Crystal & Symmetry & System & Method & Remark & Volume [A^3/atom] & expt. \\
\hline
Ti$_2$ZrBa$_3$O$_9$ & P4mm & +1% (001) biaxial strain & SCAN & doubtful: the cell isn't fully relaxed & 13.6 & - \\
Fe$_3$LaB$_4$O$_{12}$ & R32 & - & DFT-PBEsol & not the ground state & 10.2 & volume 10.09 Å³/atom (diffraction) \\
zirconium titanate & P-4m2 & - & DFT-PBE & - & 10.8 & - \\
CuY$_2$NaS$_4$ & Cmcm & ε_[001] = +1.5%, uniaxial & DFT-PBEsol & - & 21.0 & - \\
SnGeSi$_2$O$_8$ & Immm & - & DFT-PBEsol & - & 9.3 & - \\
SnNiAg$_2$ & Fm-3m & - & DFT (LDA) & - & 15.9 & - \\
CeSm & P4/mmm & - & PET-OMat-S (machine-learned potential) & - & 31.7 & - \\
NaFeO2 & C2/m & +1% biaxial strain in the (100) plane & SevenNet-0+D3(BJ) (machine-learned potential) & - & 10.9 & unstrained NaFeO2 (Pna21): volume 13.60 Å³/atom (diffraction) \\
Ti$_2$SnPb$_3$O$_9$ & P4/mmm & - & SevenNet-l3i5 (machine-learned potential) & - & 13.0 & - \\
L10 PdMn & - & - & DFT-PBEsol & not the ground state & 14.5 & volume 14.84 Å³/atom (diffraction) \\
Pb$_2$SbVO$_6$ & Amm2 & - & DFT-PBE & - & 19.4 & - \\
HfWO4 & P4/mmm & - & SevenNet-0 (machine-learned potential) & - & 10.9 & - \\
GaTlZnO$_4$ & R3m & +1.5% (10-10) biaxial strain & PET-MAD-S 1.6+D3(BJ) (machine-learned potential) & - & 12.3 & - \\
3C-silicon carbide & F-43m & +0.5% (001) biaxial strain & PW91 & - & 10.6 & unstrained SiC (F-43m): volume 10.35 Å³/atom (diffraction) \\
SnPb$_4$Se$_5$ & I4/mmm & ε_[001] = +1.6%, uniaxial & DFT-PBE & - & 30.0 & - \\
OsCr$_6$O$_{12}$ & R-3 & - & PBE+U & - & 10.5 & - \\
Ta$_5$TiC$_6$ & P-3m1 & - & DFT-r2SCAN & - & 11.0 & - \\
Ti$_7$HfSi$_7$Ge & Pm & P = 1.5 GPa & DFT-PBE & - & 15.3 & - \\
WTaO$_5$ & Amm2 & - & CHGNet 0.3.0 (machine-learned potential) & - & 14.2 & - \\
Cu$_2$Mg$_3$O$_5$ & R-3m & - & MACE-MPA-0 (machine-learned potential) & - & 9.7 & - \\
cobalt trifluoride & R-3c & - & MACE-MPA-0 (machine-learned potential) & - & 13.4 & volume 12.09 Å³/atom (diffraction) \\
MoW$_3$O$_{12}$ & P4mm & +2% (001) biaxial strain & DFT-PBEsol & - & 14.3 & - \\
W$_2$CSi & R-3m & - & DFT-PBE & - & 12.9 & - \\
MoW$_2$O$_9$ & Cmmm & +4.5% (001) biaxial strain & DFT-PBEsol & - & 16.3 & - \\
zinc indium sulfide & P6$_3$mc & ε_[1-100] = -3%, uniaxial & PET-OMat-S+D3(BJ) (machine-learned potential) & - & 22.5 & unstrained ZnIn2S4 (P63mc): volume 22.63 Å³/atom (diffraction) \\
In9Al2GaTe3Se9 & P31m & +2% biaxial strain in the (0001) plane & MACE-MPA-0+D3(BJ) (machine-learned potential) & - & 31.2 & - \\
CuCo$_7$Nb$_4$ & P2/m & ε_[001] = +1.5%, uniaxial & DFT-PBEsol & - & 12.4 & - \\
Al$_2$SrSe$_4$ & Cccm & - & vdW-DF-cx & - & 26.7 & - \\
nickel monosilicide & Pmmn & - & DFT-PBEsol & - & 11.3 & NiSi (Pnma): volume 12.10 Å³/atom (diffraction) \\
Ge$_7$Si$_3$ & R3m & -1.6% (10-10) biaxial strain & Tersoff (force field) & - & 21.3 & - \\
ZnMgO$_2$ & P3m1 & ε_[0001] = +3.6%, uniaxial & DFT-PBE & - & 12.5 & - \\
ZnCuPI & Pmm2 & P = 1 GPa & vdW-DF-C09 & - & 23.1 & - \\